InMg₂N₄P (Pmn2₁, no. 31)
functional: HSE06
computed bandgap: 3.27 eV

Al₂₄B₇CuN₃₂ (P1, no. 1)
functional: r2SCAN
computed bandgap: 0.28 eV

P₂Sr (P2₁/c, no. 14)
functional: HSE06
computed bandgap: 1.45 eV
experiment: band gap 1.3 eV (UV-vis spectroscopy)

Lu3InN2 (P63/mmc)
functional: r2SCAN
computed bandgap: 0.00 eV

Sm5Si3C (P63/mcm)
functional: r2SCAN
remark: 4f levels left out
computed bandgap: 0.00 eV

As₃Sr₄ (Pbam, no. 55)
functional: HSE06
computed bandgap: 1.19 eV

CaBi4O8 (P-1)
functional: DD-r2SCANH with spin-orbit coupling
computed bandgap: 2.17 eV

N₃Sr₂Ta (C2/c, no. 15)
functional: r2SCANh
computed bandgap: 3.53 eV